Calculated properties

Formula; Symmetry; Theory; Bulk modulus B [GPa]; measured
C6H6O8N4; P21/c; r2SCAN+rVV10; 15; -
Ba2RbI5; P21/c; r2SCAN; 15; -
PdMgGd; P-62m; r2SCAN; 73; -
HfCu3Se4; P-43m; r2SCAN; 33; -
KCr3S2O14H6; R-3m; r2SCAN+U; 58; -
B2 OsTi; Pm-3m; r2SCAN; 264; -
AlF3; Pm-3m; r2SCAN; 136; AlF3 (R-3c): bulk modulus 53.06 GPa (powder, 295 K, diamond-anvil X-ray diffraction)
Sc2PbO2; I4/mmm; r2SCAN; 75; -
Zn8Te7S; F-43m; r2SCAN+rVV10; 54; -
VMg4O5; I4/m; r2SCAN+U; 171; -
SbB3O6; C2; r2SCAN+rVV10; 63; -
ThLuSe2; R-3m; r2SCAN; 91; -